Calculated properties

formula & symmetry & case & measured & method & remark & result \\
\hline
AlB2-type TaB$_2$ & - & (0001) plane strained biaxially by +1.5%, remaining dimensions unchanged & - & PET-OMat-S (machine-learned potential) & - & strain-induced change in total energy 8.966 meV atom⁻¹; mean in-plane stress (negative in compression) 9.839 GPa \\
GaAlNP & Pmm2 & (001) in-plane biaxial strain of -0.5% & - & PBE & doubtful & density of states within about 0.2 eV of the Fermi energy 0.042 states/eV per atom \\
α-GaPO$_4$ & - & - & a = 4.87, c = 11.05 Å (trigonal), density = 3.567 g/cm³ (trigonal) & PBE & - & lattice parameter along the a axis 5.010 Å; c-axis lattice parameter 11.26 Å; calculated density 3.353 g/cm^3; average nearest-neighbor distance ⟨d$_{NN}$⟩ 1.596 Å; minimum nearest-neighbour distance for Ga 1.840 Å \\
AuBiNF & P3m1 & - & - & LDA & - & calculated minimum direct energy gap 0.787 eV \\
Pb$_2$HfZrO$_6$ & P4mm & (110) in-plane biaxial strain of +0.8% & - & r²SCAN & - & volume per atom 15 Å³ per atom \\
RhPt & R-3m & strained +2.25% in shear between [0001] and [11-20] & - & PBEsol & - & calculated band-gap energy 0.0 eV \\
WP & Pnma & with the lattice vectors of FeP & - & PBEsol & - & density of states within about 0.2 eV of the Fermi energy 0.313 states/eV per atom \\
Cr$_2$RuBC & Pnnm & - & - & PBE & - & heat of formation 0.0 eV atom⁻¹ \\
rock-salt TaC & Fm-3m & - & - & r²SCAN & - & density of states within about 0.2 eV of the Fermi energy 0.321 states/eV per atom; average Fermi velocity 9.392 10⁵ m/s \\
TiHfCN & P4/mmm & +1.6% uniaxial strain along [001], other dimensions held & - & PBE & - & density of states within about 0.2 eV of the Fermi energy 0.321 states/eV per atom; average Fermi velocity 6.231 10⁵ m/s; strain-induced change in total energy 4.857 meV atom⁻¹; uniaxial stress (+ tensile, − compressive) 8.535 GPa \\
Ta$_3$NbIr$_8$ & P3m1 & - & - & LAK & doubtful: it includes the strain energy of another functional's geometry & heat of formation -0.4 eV atom⁻¹ \\
LaAlSi & I4$_1$md & - & a = 4.306, c = 14.664 Å (single crystal, 150 K, single-crystal X-ray diffraction) & PBE & - & lattice parameter along the a axis 4.324 Å; c-axis lattice parameter 14.68 Å; calculated density 4.694 g/cm^3; average nearest-neighbor distance ⟨d$_{NN}$⟩ 2.721 Å; minimum first-shell distance around Al 2.450 Å; longest Al bond length in the first coordination shell 2.483 Å \\